Computed values

We ran r2SCAN meta-GGA on LaMgSnSb in P4/nmm and found that its net magnetic moment is 0.0 μB per atom.
In the lab, MgF2 (P42/mnm) shows a volume of 10.88 Å³/atom (diffraction). When fluorite-type magnesium difluoride is calculated with r2SCAN meta-GGA, the volume is 10 Å³ per atom.
We ran r2SCAN meta-GGA on TlCu₅Se₃ in P4/mmm and found that its theoretical band gap is 0.0 eV.
When Ba3Pd8 in R3m is calculated with r2SCAN meta-GGA, the volume is 22 Å³ per atom.